r²SCAN predicts that tetragonal sodium calcium iridium hydride NaCaIrH6 (I-4m2, #119) has a calculated electronic band gap of 3.78 eV.
GGA-PBEsol predicts that tetragonal intermetallic FeCo2Sn (P4/mmm, #123) has a V/N of 12.9 Å³ per atom.
r²SCAN predicts that RbBiV2O6 (I-42m) has a formation enthalpy of -2.12 eV atom⁻¹.
HSE06+D3 gives orthorhombic SiCl3At (Pmn2_1, #31) an electron effective mass m* of 0.74 m_e.
r2SCAN+D3(BJ) gives hexagonal close-packed Ar (at 2 GPa) a hole eff. mass (directional harmonic avg.) of 2.024 m_e.
MS-PBEl gives B2 VRu (Pm-3m) (at 4 GPa) a density of states within about 0.2 eV of the Fermi energy of 1.545 states/eV per atom and a Fermi velocity averaged over the Fermi surface of 3.269 10⁵ m/s.
HSE gives HfCr3Al2C2 (P3m1) a formation enthalpy of 0.14 eV atom⁻¹.
PBEsol+DMFT predicts that monoclinic vanadium sulfide V2S5 (P2_1/m, #11) (+0.5% uniaxial strain along [010]) has a maximum dynamically screened moment of a d shell in the paramagnetic state of 0.069 μB, a largest instantaneous d-electron local moment of 1.754 μB and an effective mass enhancement of 1.164.
rVV10+SOC gives ThSi2-type YSi2 (I4_1/amd, #141) a calculated electronic band gap of 0.00 eV. When YSi2 (phase not stated) is measured, the band gap is 0 eV (metallic, no gap).
PBEsol+D3(BJ) gives orthorhombic copper silicide CuSi (Immm, #71) a formation enthalpy of -0.01 eV atom⁻¹.
HSE gives HfMoSi (P-62m) (remark: doubtful: it includes the strain energy of another functional's geometry) a formation enthalpy of -0.68 eV atom⁻¹.
HSE06+D3 predicts that rhombohedral tin selenide SnSe2 (R-3m, #166) (+2% uniaxial strain along [11-20]) has a V/N of 27.4 Å³ per atom. Experimentally, unstrained SnSe2 (P-3m1) has a volume of 25.73 Å³/atom (diffraction).
GGA-PBEsol predicts that tetragonal intermetallic ZrNi2In5 (I4/mmm, #139) (+0.5% biaxial strain in the (001) plane) has a calculated electronic band gap of 0.00 eV.
LAK gives Hf4WCN4 (I4mm) (remark: doubtful: it includes the strain energy of another functional's geometry) a formation enthalpy of -1.27 eV atom⁻¹.
TASK gives triclinic C9H8BrNS (P-1, #2) (remark: doubtful) an electron effective mass m* of 3.42 m_e.
r²SCAN predicts that orthorhombic ordered WSi1.5Ge0.5 (Amm2, #38) has a formation enthalpy of -0.18 eV atom⁻¹.